When ordered Ga0.5In0.5N (I-42d) (lattice fixed to that of ScInN2) is calculated with PBE0, the computed direct gap Eg,dir is 1.591 eV. Experiment gives Ga0.5In0.5N (alloy, wurtzite, P63mc) a band gap of 1.75 eV (film, 295 K, optical absorption). We ran PET-OMat-S (machine-learned potential) on Ru2Al3 (I4/mmm) and found that its ΔHf is -0.68 eV atom⁻¹. We ran PET-OMat-S (machine-learned potential) on AlB2N2P (P3m1) ((0001) plane strained biaxially by -0.75%) and found that its energy difference ΔE with respect to the unstrained lattice is 1.637 meV per atom and its mean biaxial stress (tension positive) is -2.905 GPa. We ran PBE on GaBAs2 (P-4m2) (uniaxial strain ε = -1.2% along [110]) and found that its energy difference ΔE with respect to the unstrained lattice is 0.974 meV per atom and its axial stress under uniaxial loading (tensile positive) is -1.387 GPa.